| Formula | Symmetry | Case | Theory | Remark | Result | expt. |
|---|---|---|---|---|---|---|
| chalcopyrite copper gallium diselenide | #122 | - | PBE0 | - | theoretical largest energy gap near the Fermi level 2.223 eV; theoretical occupied-unoccupied gap 2.223 eV | band gap 1.7 eV (chalcopyrite, 298 K) |
| trigonal InAlSeTe | #156 | antimony on the selenium site (Sb_Se) (next to 3 Al), 12.5% Sb | HSE06 | - | theoretical largest energy gap near the Fermi level 1.091 eV; theoretical occupied-unoccupied gap 0.000 eV | - |
| Te2Se | P1 | - | LDA | - | theoretical largest energy gap near the Fermi level 0.436 eV; theoretical occupied-unoccupied gap 0.436 eV | - |
| cubic lead telluride | #225 | antimony on the tellurium site (Sb_Te), 1 in 16 | BLYP | - | theoretical largest energy gap near the Fermi level 0.531 eV; theoretical occupied-unoccupied gap 0.000 eV | undoped PbTe (Fm-3m): band gap 0.31 eV (direct) |
| orthorhombic SiGe | #51 | under +3% of biaxial strain in the (010) plane ({110} on the underlying cubic axes) | HSE06 | - | theoretical largest energy gap near the Fermi level 0.440 eV; theoretical occupied-unoccupied gap 0.440 eV | Si0.5Ge0.5 (alloy, amorphous): optical gap 1.43 eV (film, hydrogenated a-Si,Ge:H, about 50 at.% Ge, magnetron sputtered, Tauc plot) |
| zinc-blende GaP | F-43m | Se substituting for P, 1 in 16 | BLYP | - | theoretical largest energy gap near the Fermi level 1.501 eV; theoretical occupied-unoccupied gap 0.000 eV | undoped GaP (F-43m): band gap 2.26 eV (approximate) |
| orthorhombic lithium selenide | #71 | neutral selenium vacancy (V_Se), under +0.5% of biaxial strain in the (110) plane, 24-atom cell | HSE06@PBE | doubtful | theoretical largest energy gap near the Fermi level 1.508 eV | - |
| cubic Cs3RbF4 | #221 | barium on the rubidium site (Ba_Rb), 1 in 4 | PBEsol | - | theoretical largest energy gap near the Fermi level 4.948 eV; theoretical occupied-unoccupied gap 0.000 eV | - |
| In4S5Se | C2 | neutral Se-on-S antisite (site 3 of 3), 40-atom cell | r²SCAN | - | theoretical largest energy gap near the Fermi level 0.715 eV; theoretical occupied-unoccupied gap 0.715 eV | - |
| Ge5Si11 | Pm | - | r²SCAN | - | theoretical largest energy gap near the Fermi level 0.664 eV; theoretical occupied-unoccupied gap 0.664 eV | - |
| BaSnF4 | P4/nmm | Pb substituting for Sn, 1 in 4 | HSE06@PBE | - | theoretical largest energy gap near the Fermi level 4.123 eV; theoretical occupied-unoccupied gap 4.123 eV | - |
| trigonal Sn2S3Se | #156 | - | PBEsol+D3(BJ) | - | theoretical largest energy gap near the Fermi level 0.559 eV; theoretical occupied-unoccupied gap 0.559 eV | - |
| ScAl3O6 | R3 | neutral O vacancy (site 1 of 2), 40-atom cell | HSE03 | - | theoretical largest energy gap near the Fermi level 3.622 eV; theoretical occupied-unoccupied gap 3.622 eV | - |
| trigonal Rb2PdC2 | #164 | boron on the carbon site (B_C), under -0.75% of biaxial strain in the (0001) plane, 1 in 12 | PBE | - | theoretical largest energy gap near the Fermi level 1.184 eV; theoretical occupied-unoccupied gap 0.000 eV | Rb2PdC2 (P-3m1): optical gap 2.77 eV (at the absorption edge's inflection point, at an unstated temperature, by diffuse reflectance, on a powder) |
| Ta2O5 | Pbam | - | RPBE | - | theoretical largest energy gap near the Fermi level 2.930 eV; theoretical occupied-unoccupied gap 2.930 eV | Ta2O5 (phase not stated): band gap 3.85 eV (crystalline) |
| orthorhombic zirconium titanate | #30 | - | HSE06 | - | theoretical largest energy gap near the Fermi level 4.712 eV; theoretical occupied-unoccupied gap 4.712 eV | ZrTiO4 (alloy, Pbcn): band gap 3.65 eV (diffuse reflectance at room temperature) |
| cubic zinc indium sulfide | - | - | HSE06@PBE | - | theoretical largest energy gap near the Fermi level 2.051 eV; theoretical occupied-unoccupied gap 2.051 eV | band gap 2.0 eV (powder, UV-vis absorption edge) |
| monoclinic Cd2HgTe3 | #6 | - | r²SCAN | - | theoretical largest energy gap near the Fermi level 0.499 eV; theoretical occupied-unoccupied gap 0.499 eV | - |
| monoclinic Cd4Zn4Se3Te5 | #6 | - | PBEsol | - | theoretical largest energy gap near the Fermi level 0.562 eV; theoretical occupied-unoccupied gap 0.562 eV | - |
| Ba2Zr7O16 | R-3 | Ta substituting for Zr (6-fold site), 1 in 7 | LDA | - | theoretical largest energy gap near the Fermi level 3.624 eV; theoretical occupied-unoccupied gap 0.000 eV | - |
| SnSi5C4Ge2 | R3 | - | PBEsol | - | theoretical largest energy gap near the Fermi level 0.426 eV; theoretical occupied-unoccupied gap 0.426 eV | - |
| Bi3SbSe6 | - | neutral bismuth vacancy (V_Bi) (site 2 of 3) in a sheet, 20-atom cell | PBE+D4 | - | theoretical largest energy gap near the Fermi level 0.713 eV; theoretical occupied-unoccupied gap 0.000 eV | - |
| hexagonal WMoS2Se2 | #187 | - | HSE06 | - | theoretical largest energy gap near the Fermi level 1.509 eV; theoretical occupied-unoccupied gap 1.509 eV | WMoS2Se2 (alloy, P63/mmc): optical gap 1.74 eV (nanostructure, UV-Vis absorbance) |
| monoclinic In2GaAl2P5 | #8 | neutral phosphorus antisite on the indium site (P_In) (site 2 of 2), 30-atom cell | HSE06@PBE | - | theoretical largest energy gap near the Fermi level 0.996 eV; theoretical occupied-unoccupied gap 0.981 eV | - |
| orthorhombic Li3MnO2F2 | #65 | platinum on the manganese site (Pt_Mn), 1 in 4 | PW91 | doubtful | theoretical largest energy gap near the Fermi level 0.360 eV | - |
| monoclinic MoWTe4 | #12 | - | PBE | - | theoretical largest energy gap near the Fermi level 0.808 eV; theoretical occupied-unoccupied gap 0.808 eV | - |
| tetragonal MgCdS2 | #122 | - | HSE06@PBE | - | theoretical largest energy gap near the Fermi level 3.119 eV; theoretical occupied-unoccupied gap 3.119 eV | - |
| monoclinic AlPb5S2Se2Te2 | #8 | far pair | LAK | - | theoretical largest energy gap near the Fermi level 1.101 eV; theoretical occupied-unoccupied gap 0.000 eV | - |
| monoclinic hafnium oxide | #14 | silicon on the hafnium site (Si_Hf), 1 in 8 | HSE06@PBE | - | theoretical largest energy gap near the Fermi level 6.087 eV; theoretical occupied-unoccupied gap 6.087 eV | undoped HfO2 (monoclinic, P21/c): band gap 6.0 eV (approximate) |
| orthorhombic Ga3Al2AsSb4 | #44 | neutral antimony vacancy (V_Sb) (site 1 of 4), 50-atom cell | LDA | - | theoretical largest energy gap near the Fermi level 0.458 eV; theoretical occupied-unoccupied gap 0.000 eV | - |
| cubic Ag4OS | #215 | - | PBE | - | theoretical largest energy gap near the Fermi level 0.865 eV; theoretical occupied-unoccupied gap 0.865 eV | - |
| B3PSb2 | P3m1 | under +1% of biaxial strain in the (0001) plane ({111} on the underlying cubic axes) | r²SCAN | - | theoretical largest energy gap near the Fermi level 0.654 eV; theoretical occupied-unoccupied gap 0.654 eV | - |